Within PBEsol, RuGa<sub>2</sub> (Fddd) (remark: doubtful: the gap is so narrow that the bands may be crossed or inverted) is found to have a calculated smallest direct gap of 0.960 eV.
Within revPBE, AgLi<sub>3</sub>H<sub>8</sub>N<sub>4</sub> (I-4) is found to have an electron effective mass of 0.53 electron masses.
In<sub>2</sub>GaAlO<sub>6</sub> (Cm) ((001) plane strained biaxially by +2%, remaining dimensions unchanged) was studied in PBE0@PBE, where its calculated smallest direct gap equals 3.739 eV.
Within PET-OMat-S (machine-learned potential), Sb2Se (Cmce) (at 6 GPa) is found to have a volume of 24.9 Å³ per atom.
Within PBEsol, Ti<sub>4</sub>Al<sub>2</sub>CN (P-3m1) (external pressure of 5 GPa) is found to have a calculated band gap of 0.00 eV.
Within PBE+D3(BJ), NaCl-type NaH is found to have a volume of 13.3 Å³ per atom. Experimentally, it has a volume of 14.53 Å³/atom (diffraction).
Ru<sub>3</sub>SiGe<sub>4</sub> (P3m1) ((0001) in-plane biaxial strain of -1.5%) was studied in PBEsol, where its calculated band gap equals 0.00 eV.
Within r²SCAN, Nb3Sn (P63/mmc) is found to have a density of states within about 0.2 eV of the Fermi level of 1.107 states/eV per atom.
Within HSEsol, trigonal Ge<sub>2</sub>Sb<sub>2</sub>Te<sub>5</sub> is found to have a calculated smallest direct gap of 0.635 eV. Experiment gives it an optical gap of 0.5 eV (hexagonal).
ordered Ge<sub>0.5</sub>Si<sub>0.5</sub>O<sub>2</sub> (C2) was studied in LDA (remark: doubtful), where its hole mass (harmonic mean over directions) equals 4.516 m_e.
Within PBEsol, Sr<sub>2</sub>TiSnO<sub>6</sub> (P4/mmm) is found to have a volume of 12.6 Å³ per atom.
Within SCAN, α-MnTe ((0001) in-plane biaxial strain of -2%) is found to have a magnetic moment of 0.00 μB per atom.